Computed values

| crystal | space group | case | method | remark | result | lab value |
|---|---|---|---|---|---|---|
| ordered TiGe0.5Si1.5 | C2 | neutral silicon-on-titanium antisite defect (Si_Ti) (next to 3 Ge and 7 Si), 36-atom supercell | PBEsol | - | near-Fermi-level density of states (DOS, window half-width ≈ 0.4 eV) 0.395 states/eV per atom | - |
| (100) ordered Sn0.5Ge0.5O2 surface | P-421m | film 4.6 angstroms in thickness | RPBE | - | electron affinity 5.62 eV | - |
| Nb2CP | P63/mmc | sulfur incorporated on the phosphorus sublattice (S_P), substitution level 1/8 | PET-OMAD-S (machine-learned potential) | - | substitutional energy -0.21 eV | - |
| Ga2AlAs3 | I-4m2 | neutral arsenic vacancy defect (v_As) (next to 4 Ga), biaxially strained by +1% in the (001) plane, supercell of 30 atoms, pure-element chemical potentials | PBE | - | formation energy E_f 3.34 eV | - |
| K4Sn3Si9P12 | Pm | - | PET-OMAD-S (machine-learned potential) | - | VRH shear modulus G 15.82 GPa; Hill Young's modulus EH 35.98 GPa; highest Gamma-point phonon wavenumber of the calculated cell 493.0 cm^-1; enthalpy of mixing ΔH_mix from the Pnma end members KSn3P3 and KSi3P3 24.16 meV per atom; polycrystalline Poisson's ratio ν (Hill average) 0.138; longitudinal acoustic velocity (polycrystalline average) 3.598 km/s | - |
| wurtzite GaSb | P63mc | (10-10) surface, 14.9 Å film | LAK | - | electron affinity 3.84 eV | GaSb (cubic, F-43m): electron affinity = 4.06 eV (300 K) |
| NbCoTe2 | P21/c | - | MACE-MPA-0 (machine-learned potential) | doubtful: it includes the strain energy of another functional's geometry | E_form -0.39 eV atom⁻¹ | - |
| PtNiGe2 | Pmc21 | (010) surface, 18.2 Å film | PBEsol | - | vacuum work function 4.80 eV | - |
| ordered In0.5Ga0.5Se | R3m | isolated sheet, 1L nanosheet | PBEsol+D3(BJ) | doubtful | electron affinity 4.03 eV | - |
| WHf2MoS5Se3 | Pm | - | optB88-vdW | - | atomic volume 21.2 Å³ per atom | - |
| Si2GeN4 | P21/m | - | r2SCAN | - | enthalpy of mixing ΔH_mix from the P63/m end members Si3N4 and Ge3N4 7.983 meV per atom | - |
| Sc3PO7 | R3m | fluorine incorporated on the oxygen sublattice (F_O) (4-fold site), 7.14% F substitution | PBEsol | - | lattice constant a 8.347 Å; c 7.263 Å; average distance from the dopant site to its nearest neighbor 1.713 Å; ΔV_atom/V_atom 2.256 % | - |
| (110) 3C-silicon carbide surface | F-43m | 9.3 Å thick hydrogen-passivated film | HSE06@PBE | - | computed band gap Eg 2.99 eV | bulk SiC (3C, F-43m): band gap = 2.4 eV (indirect, low temperature) |
| TiTaNbC3 | I4mm | - | r2SCAN | - | near-Fermi-level density of states (DOS, window half-width ≈ 0.4 eV) 0.312 states/eV per atom | - |
| gamma-germanium nitride | Fd-3m | - | PET-OMat-S+D3(BJ) (machine-learned potential) | - | E_form -0.15 eV atom⁻¹ | Ge3N4 (phase not stated): formation enthalpy = -65.3 kJ/mol (298 K) |
| SnGeS3 | P21/c | sheet, 2 layers | LDA | - | computed band gap Eg 1.41 eV | bulk SnGeS3 (P21/c): band gap = 2.23 eV |